First-principles data

PBEsol predicts that β-tridymite SiO2 (No. 194) ((0001) in-plane biaxial strain of +1%) has a CBM effective mass of 0.58 m_e. When SiO2 (amorphous) is measured, the electron mass is 0.5 m_e (film, tunnelling effective mass, thermally grown thin oxide, Fowler-Nordheim tunnelling).
PBEsol+D3 predicts that Mg2CdZn2O5 (No. 160) (R3m ordering, 30% unlike pairs) has a CBM effective mass of 0.22 m_e.
WC predicts that cubic LaAlO3 (No. 221) (strained +1.12% in shear between [001] and [110]) has a CBM effective mass of 0.53 m_e.
PBE gives Sr2BiNbO6 (No. 87) a CBM effective mass of 0.55 m_e.
PBEsol gives cubic SrTiO3 (No. 221) a CBM effective mass of 0.54 m_e. In the lab, it shows an electron mass of 1.5 mₑ (a cyclotron mass, at a low temperature, by quantum oscillations, on electron-doped single crystals).
PBE+D3(BJ) gives Hg3Bi2S2Cl8 (C2/m) a CBM effective mass of 1.51 m_e.
PBEsol gives Pb2ZrTiO6 (No. 25) (remark: doubtful) a CBM effective mass of 1.00 m_e.
PBEsol gives PbAl2TiO6 (No. 123) (remark: doubtful) a CBM effective mass of 1.10 m_e.
PBE+D3(BJ) gives rhombohedral WS2 ((0001) in-plane biaxial strain of -1.5%) a CBM effective mass of 0.48 m_e.
vdW-DF-C09 gives Rb2PbSnIBr5 (No. 47) a CBM effective mass of 0.14 m_e.
revPBE predicts that MgLiP (Pnma) has a CBM effective mass of 0.31 m_e.
PBEsol predicts that LaLuAl2O6 (No. 164) has a CBM effective mass of 0.38 m_e.
PBEsol gives theta-Al2O3 ((001) in-plane biaxial strain of +1.6%) a CBM effective mass of 0.36 m_e.
mBJ predicts that YAlGa2N4 (I-4) (-0.8% uniaxial strain along [001]) has a CBM effective mass of 0.32 m_e.
LDA gives 2H-SnS2 (P-3m1) a CBM effective mass of 0.37 m_e.
PBE predicts that Mg3Zn2CdS3Se3 (P31m) (+1.2% uniaxial strain along [0001]) has a CBM effective mass of 0.15 m_e.